Computed values

Q: What does PBE+U give for CrFeO3 in R-3, no. 148?
A: The net magnetic moment μ is 0.40 μB per atom.

Task: estimate the PBE+D3(BJ) result for HfSSe in R3m.
Answer: average volume per atom 22.9 Å3/atom

Task: estimate the PBE+D4 result for LuIn3 in Pm-3m.
Answer: ⟨vF⟩ 7.978 10⁵ m/s

Task: estimate the DFT (PBE) result for Al3Fe in Pm-3m, no. 221 ((110) biaxial strain, ε∥ = -3.6%, ε⊥ = 0) (remark: doubtful).
Answer: average nearest-neighbor distance 2.587 Å, minimum distance from Fe to its nearest neighbors 2.587 Å and longest center-to-vertex distance in the Fe coordination polyhedron 2.684 Å

Task: estimate the DFT (PBEsol) result for a 2D form of IrO2 (iridium oxide) (in-plane strain: +1%, biaxial).
Answer: electronic density of states near the Fermi level (within about 0.2 eV) 0.862 states/eV per atom, total energy per atom referenced to zero strain 3.684 meV/atom and mean in-plane 2D stress (positive = tensile) 1.981 N/m

Task: estimate the DFT (PBEsol) result for W3MoIr2Cu2 in Pm, no. 6 ((010) biaxial strain, ε∥ = +3%, ε⊥ = 0).
Answer: theoretical bandgap energy 0.00 eV

Task: estimate the DFT (PBE) result for KCu7O4 in C2/m, no. 12.
Answer: formation energy per atom -0.48 eV per atom

Task: estimate the DFT (r2SCAN) result for Y2Sc3N5 in C2/m, no. 12 ((100) biaxial strain, ε∥ = +3%, ε⊥ = 0).
Answer: average nearest-neighbor distance 2.275 Å, minimum distance from N to its nearest neighbors 2.194 Å and longest center-to-vertex distance in the N coordination polyhedron 2.496 Å

Task: estimate the DFT (PBEsol) result for Ti3Ag in Pm-3m, no. 221 (biaxially strained by +1% in the (001) plane) (remark: doubtful: differences from other cells or methods may come from unequal k-meshes, smearings or other settings).
Answer: net magnetic moment μ 0.00 μB per atom

Task: estimate the DFT (PBEsol) result for Sr2ZrRuO6 in P4/mmm, no. 123 (remark: not the ground state).
Answer: average volume per atom 13.0 Å3/atom

Q: What does revPBE give for CdCo2O3 in P3m1, no. 156 (remark: not the ground state)?
A: The net magnetic moment μ is 0.99 μB per atom.

Q: What does BLYP give for a 2D form of BiSbS3 (in-plane strain: +0.8%, biaxial)?
A: The ionization energy is 6.00 eV.

Q: What does RPBE give for HfZrTi2Se8 in Pm?
A: The theoretical bandgap energy is 0.25 eV.

Q: What does GFN1-xTB (tight binding) give for ZrPtS2Se2 in Pm, no. 6 (remark: doubtful: it relaxed to a cell whose proportions differ from the given one's by over 8%)?
A: The average volume per atom is 20.1 Å3/atom.

Q: What does PET-OMAD-S (machine-learned potential) give for cubic potassium antimonide (under 1 GPa pressure)?
A: The average volume per atom is 34.5 Å3/atom.
Experimentally, K3Sb (Fm-3m) at ambient pressure has a volume of 38.29 Å³/atom (diffraction).

Task: estimate the DFT (r2SCAN) result for Ta2O5 (tantalum pentoxide) in Cmmm, no. 65 (initial space group P2/m).
Answer: average volume per atom 13.8 Å3/atom
When Ta2O5 (Pmmm) is measured, the volume is 12.73 Å³/atom (diffraction).

Task: estimate the DFT (PBE) result for CuIn2Al3O8 in Cm, no. 8 (biaxially strained by +1.6% in the (001) plane).
Answer: net magnetic moment μ 0.01 μB per atom

Task: estimate the MS2 result for In3AlP4 in P3m1, no. 156.
Answer: theoretical smallest direct gap 1.578 eV
In experiments on In3AlP4 (alloy, P63mc), the band gap is 2.05 eV (nanostructure, 300 K, cathodoluminescence).

Q: What does PET-OMat-S (machine-learned potential) give for Hf2Zr2C3N in R-3m?
A: The average volume per atom is 12.6 Å3/atom.

Q: What does rev-vdW-DF2 give for C15 YRh2 ((001) biaxial strain, ε∥ = -2.25%, ε⊥ = 0) (remark: doubtful: the k-mesh, or the interpolation on it, may be too coarse)?
A: The electronic density of states near the Fermi level (within about 0.2 eV) is 0.510 states/eV per atom.

Task: estimate the DFT (r2SCAN) result for MoGeSi in Cm, no. 8.
Answer: electronic density of states near the Fermi level (within about 0.2 eV) 0.085 states/eV per atom

Task: estimate the DFT (r2SCAN) result for SnCSi2O8 in P3m1, no. 156.
Answer: theoretical bandgap energy 3.38 eV

Task: estimate the SevenNet-l3i5 (machine-learned potential) result for YbMg2SbBi in P3m1, no. 156 (-2.25% [0001] uniaxial strain).
Answer: softest optical mode frequency at q = 0 (negative if unstable) 52.41 1/cm

Task: estimate the SevenNet-l3i5 (machine-learned potential) result for In5Sc3N8 in P-42m, no. 111 (remark: without LO-TO splitting).
Answer: highest optical phonon frequency at Γ 591 1/cm

Task: estimate the PET-MAD-S 1.6 (machine-learned potential) result for cubic BaTiO3 in Pm-3m.
Answer: longitudinal wave velocity of the polycrystalline aggregate 7.270 km/s, speed of sound (shear waves, polycrystal) 4.334 km/s and Debye temperature derived from elastic moduli 611.5 K
As measured, BaTiO3 (P4mm) has a longitudinal speed of sound of 5.47 km/s (thickness mode of piezoelectric plate) and a transverse speed of sound of 2.9 km/s.

Task: estimate the SevenNet-0 (machine-learned potential) result for AgCuAl2 in P-6m2, no. 187.
Answer: average volume per atom 15.6 Å3/atom

Task: estimate the r²SCAN+rVV10 result for SnMoSSe3 in P3m1 (remark: doubtful: it includes the strain energy of another functional's geometry).
Answer: formation energy per atom -0.36 eV per atom

Q: What does DFT (r2SCAN) give for CdBeSSe in Pmm2, no. 25?
A: The CBM effective mass is 0.21 m_0.

Task: estimate the DFT (PBE) result for Co2GeSi in P2_1, no. 4.
Answer: average volume per atom 11.7 Å3/atom

Task: estimate the DFT (PBE) result for a 2D form of ZrSSe.
Answer: electron affinity χ 5.11 eV

Q: What does DFT (r2SCAN) give for Nb5TiC3B3 in P3m1, no. 156 (under 7.5 GPa pressure)?
A: The unit cell dimension a is 3.241 Å, the c-axis lattice parameter is 14.82 Å, the crystallographic density Dx is 7.155 g/cc, the average nearest-neighbor distance is 2.196 Å and the mean distance between the titanium site and the 6 closest atoms is 2.135 Å.

Q: What does DFT (PBE) give for ZrGeO4 (zirconium germanate) in P2/c, no. 13?
A: The modulus of rigidity (Hill average) is 45.43 GPa, the isotropic Young's modulus in the Voigt–Reuss–Hill (VRH) scheme is 124.8 GPa, the Voigt-Reuss-Hill Poisson ratio ν_VRH is 0.373, the longitudinal wave velocity of the polycrystalline aggregate is 6.719 km/s and the speed of sound (shear waves, polycrystal) is 3.023 km/s.